Computed values

Nb4O5 in #137 / r²SCAN / volume: 11.9 Å³/atom [lab value: volume 11.83 Å³/atom (diffraction)]
Pm-3m Ti3AlC(110) on F-43m BAs(110) / r²SCAN+rVV10 (remark: this method failed a lab check: work of separation) / work of separation: 3.46 J/m²
monoclinic LaTaO4(100) on top of perovskite YScO3(100) / r²SCAN+rVV10 with HSE06 band edges / valence offset (film less substrate): -0.221 eV / conduction offset (film less substrate): -1.53 eV
cubic RuAl(100) on top of orthorhombic BaCl2(100) / r²SCAN+rVV10 / shortest distance across: 2.38 Å / interface dipole: 0.430 eV
cubic Ir3Ge7(110) on trigonal Te(10-10) / r²SCAN+rVV10 with HSE06 band edges (remark: this method failed a lab check: a barrier's change between two metals on one substrate) / electron barrier: 0.196 eV / hole barrier: 0.215 eV
Fm-3m HfB12(100) on I41/a AgTcO4(001) / r²SCAN+rVV10 (remark: this method failed a lab check: work of separation) / work of separation: 2.59 J/m²
tetragonal CuGaSe2(110) on top of cubic NbRuSb(110) / r²SCAN+rVV10 with HSE06 band edges / valence offset (film less substrate): -0.0275 eV / conduction offset (film less substrate): 0.343 eV
zinc-blende ZnTe(110) on top of orthorhombic Si2N2O(100) / r²SCAN+rVV10 with HSE06 band edges / valence offset (film less substrate): 2.01 eV / conduction offset (film less substrate): -2.61 eV
orthorhombic Ta3S2(010) on orthorhombic GeSe(001) / r²SCAN+rVV10 with HSE06 band edges (remark: this method failed a lab check: a barrier's change between two metals on one substrate) / electron barrier: 1.05 eV / hole barrier: 0.277 eV
hexagonal MgB2(10-10) on top of rhombohedral RbIO3(11-20), fit 2 / r²SCAN+rVV10 (remark: this method failed a lab check: work of separation) / work of separation: 2.64 J/m²
ScZr2In in #123 / r²SCAN / density: 6.33 g/cm³ / energy above competing phases: 40 meV/atom / cohesive energy: 4.74 eV/atom / states at Fermi level: 0.89 per eV per atom
Pm-3m Ti3InN(100) on R-3m CuAlO2(01-12) / r²SCAN+rVV10 with HSE06 band edges (remark: this method failed a lab check: a barrier's change between two metals on one substrate) / electron barrier: 1.06 eV / hole barrier: 2.43 eV
FeZn in #123 / r²SCAN / largest atomic moment: 2.73 μB / magnetisation: 1.17 T / size of the spin polarisation at Fermi level: 38 % / lead of parallel spins over the best other order: 49 meV per magnetic atom
trigonal La2O2S(0001) on top of trigonal La2O3(0001) / r²SCAN+rVV10 / work of separation: 1.89 J/m² / shortest distance across: 2.45 Å / interface dipole: 0.106 eV
orthorhombic CuTe(001) on orthorhombic Ca2SnO4(010) / r²SCAN+rVV10 with HSE06 band edges (remark: this method failed a lab check: a barrier's change between two metals on one substrate) / electron barrier: 2.04 eV / hole barrier: 2.44 eV
Cu5Au in Cmmm / r²SCAN / volume: 12.5 Å³/atom
rock-salt LaBi(100) on top of scheelite CaWO4(001) / r²SCAN+rVV10 / shortest distance across: 2.41 Å / interface dipole: 0.182 eV
Ge/Si heterojunction, strained to Si0.64Ge0.36 (001) / HSE06 + spin-orbit coupling / electron barrier from the first layer into the second: -0.616 eV / hole barrier from the first layer into the second: 0.864 eV / calculated first layer's gap: 0.640 eV / calculated second layer's gap: 0.887 eV [lab value: the interface of Si with Ge: conduction band offset 0.15 eV (in size, electron affinity difference from n-n heterojunction barriers, current density), valence band offset 0.81 eV (Ge's edge is the higher, (001) face, pseudomorphic, Ge strained to cubic Si, in situ XPS)]
RuSi on amorphous ZrO2 / r²SCAN (remark: a learned potential made the glass; this method failed a lab check: effective work function on HfO₂) / effective work function: 4.18 eV
Im-3m Mo(110) on I41/amd YPO4(100), fit 2 / r²SCAN+rVV10 (remark: this method failed a lab check: work of separation) / work of separation: 1.07 J/m²
I4/mcm CoSn2(101) on Pnnm PtO2(110) / r²SCAN+rVV10 (remark: this method failed a lab check: work of separation) / work of separation: 2.48 J/m²
film of ZrGe2 on Cd2SeTe(001) / r²SCAN / interface energy: 0.195 J/m²
hexagonal NbB2(0001) on α-SrTa2O6(100) / r²SCAN+rVV10 with HSE06 band edges (remark: this method failed a lab check: a barrier's change between two metals on one substrate) / electron barrier: 0.593 eV / hole barrier: 4.21 eV
trigonal PtSe2(0001) on top of hexagonal Mg(10-10), fit 4 / r²SCAN+rVV10 / work of separation: 0.934 J/m² / shortest distance across: 2.58 Å / contact potential: 1.30 eV